C2 In4 S1 Se1 [I-4]
functional: PET-OMAD-S (machine-learned potential)
volume: 21.2 Å³/atom

Nb1 O4 Rb4 [C2/m]
functional: r²SCAN+rVV10
volume: 22.3 Å³/atom

CaZrO3 [Cmcm]
functional: PBEsol
volume: 12.4 Å³/atom
experimental value: CaZrO3 (Pm-3m): volume = 12.99 Å³/atom (diffraction)

chalcopyrite copper aluminium disulphide, -3% (110) biaxial strain
functional: HSE06
volume: 18.0 Å³/atom
experimental value: unstrained CuAlS2 (I-42d): volume = 18.38 Å³/atom (diffraction)

Al3 As3 In1 P1 [Cm]
functional: PET-OMat-S (machine-learned potential)
volume: 19.3 Å³/atom

Ba1 Cu2 Ge2 La1 [P4mm]
functional: HSE12s
volume: 24.0 Å³/atom

CaCu2AgZn2 [P-3m1]
functional: HSE03
volume: 18.0 Å³/atom

La2PdCuGe2 [P-6m2], +0.8% uniaxial strain along [1-100]
functional: HISS
volume: 22.8 Å³/atom

Ag1 Co2 Ru1 [P3m1], at 6 GPa
functional: PET-OMat-S (machine-learned potential)
volume: 13.0 Å³/atom

IrCu8 [I4/mmm]
functional: r²SCAN
volume: 11.8 Å³/atom

post-perovskite magnesium metagermanate, uniaxial [010] strain of +0.75%
functional: PET-OMat-S (machine-learned potential)
volume: 9.5 Å³/atom
experimental value: unstrained MgGeO3 (C2/c): volume = 10.88 Å³/atom (293 K, diffraction)

C1 Fe2 Si2 Y2 [C2/m], at 1.5 GPa
functional: PBEsol
volume: 14.8 Å³/atom

Pd1 Y1 Zn1 [Cmcm]
functional: BEEF-vdW
volume: 20.2 Å³/atom

calcium dioxide [C2/c], uniaxial [010] strain of +3%
functional: LDA
volume: 11.9 Å³/atom

Al1 Au1 Zr1 [P63/mmc], uniaxial [11-20] strain of -3%
functional: PBEsol
volume: 17.9 Å³/atom

Hg4 Se2 Te3 Zn1 [R3m]
functional: GAM
volume: 35.2 Å³/atom

Ge2 Nb1 Ta1 Zr2 [Immm], -1.5% (001) biaxial strain
functional: HSE06
volume: 18.1 Å³/atom

Ca2 O7 S1 Y4 [R3m]
functional: r²SCAN+D3(BJ)-ATM
volume: 16.6 Å³/atom

lutetium hafnate [C2/m]
functional: PBEsol
volume: 15.5 Å³/atom

anticotunnite dilithium oxide, uniaxial [010] strain of +0.5%
functional: r²SCAN+D4
volume: 7.5 Å³/atom
experimental value: unstrained Li2O (Fm-3m): volume = 8.18 Å³/atom (diffraction)

Cd1 Cu2 S2 Se2 V1 [Fmm2]
functional: r²SCAN
volume: 21.2 Å³/atom

C38-type manganese aluminum germanide, at 15 GPa
functional: PET-OMat-S (machine-learned potential)
volume: 13.4 Å³/atom
experimental value: MnAlGe (P4/nmm) at ambient pressure: volume = 15.15 Å³/atom (diffraction)

tellurium(VI) oxide [R-3c]
functional: PBEsol
volume: 11.7 Å³/atom
experimental value: volume = 11.27 Å³/atom (diffraction)

Sr3Ga2SnGe [Imm2]
functional: SevenNet-l3i5 (machine-learned potential)
volume: 29.9 Å³/atom

Zn2TaN3 [Cmc21]
functional: SOGGA
volume: 12.4 Å³/atom

Mo1 O3 Y1 [Pnma], uniaxial [001] strain of +2.4%
functional: PBEsol
remark: not the ground state; doubtful
volume: 11.6 Å³/atom

alpha-quartz silicon(IV) oxide [P3221], -1% (0001) biaxial strain
functional: SCAN+rVV10
volume: 12.1 Å³/atom
experimental value: unstrained SiO2 (P3221): volume = 12.55 Å³/atom (diffraction)

As2 Ba2 Cu1 Li1 [P-6m2]
functional: PET-MAD-S 1.6+D3(BJ) (machine-learned potential)
volume: 25.4 Å³/atom

palladium monosilicide [P4/nmm]
functional: OFR2
volume: 14.1 Å³/atom
experimental value: PdSi (Pnma): volume = 14.65 Å³/atom (diffraction)

rock-salt InP [Fm-3m]
functional: PBEsol
volume: 20.3 Å³/atom
experimental value: InP (F-43m): volume = 25.27 Å³/atom (diffraction)

germanium(II) telluride [Cmcm]
functional: SCAN+rVV10
volume: 30.3 Å³/atom
experimental value: GeTe (Fm-3m): volume = 27.16 Å³/atom (diffraction)

Ni1 P1 Ta1 [P63/mmc]
functional: PBEsol
volume: 13.1 Å³/atom